Computed values

Task: estimate the Stillinger-Weber (force field) result for Hg3SSe2 (P3m1, No. 156) (under an applied pressure of 8 GPa) (remark: without LO-TO splitting).
Answer: highest-frequency Γ mode without LO–TO splitting 377 1/cm

Task: estimate the GFN1-xTB (tight binding) result for Al6PAs5 (P-4m2, No. 115).
Answer: bulk modulus B0 68 GPa

In the lab, unstrained SiS2 (I-42d) shows a volume of 21.34 Å³/atom (diffraction).
Task: estimate the PBEsol+D3(BJ) result for CdI2-type silicon disulfide (uniaxial strain ∥ [11-20]: -0.5%).
Answer: volume 16.9 Å³/atom

Task: estimate the MACE-MPA-0 (machine-learned potential) result for Ca3SbBr3 (Pm-3m, No. 221).
Answer: Voigt–Reuss–Hill shear modulus 21.36 GPa, Hill-averaged Young's modulus 52.78 GPa, second-order elastic constant C11 78.69 GPa, second-order elastic constant C12 10.50 GPa, second-order elastic constant C44 15.48 GPa and VRH Poisson's ratio 0.235

Q: What does SevenNet-0 (machine-learned potential) give for Y2Ni2Te (P-6m2)?
A: The volume is 22.4 Å³/atom.

Task: estimate the PBEsol result for AgAl3As2Te2 (P-4m2) (remark: doubtful).
Answer: static dielectric constant 11.4

Q: What does r2SCAN give for K3ClBr2 (P-3m1, No. 164) (under an applied pressure of 1.5 GPa)?
A: The ΔV/V0 is -7.148 %.

Task: estimate the LDA+SOC result for ScKSe2 (R3m).
Answer: calculated bandgap 1.27 eV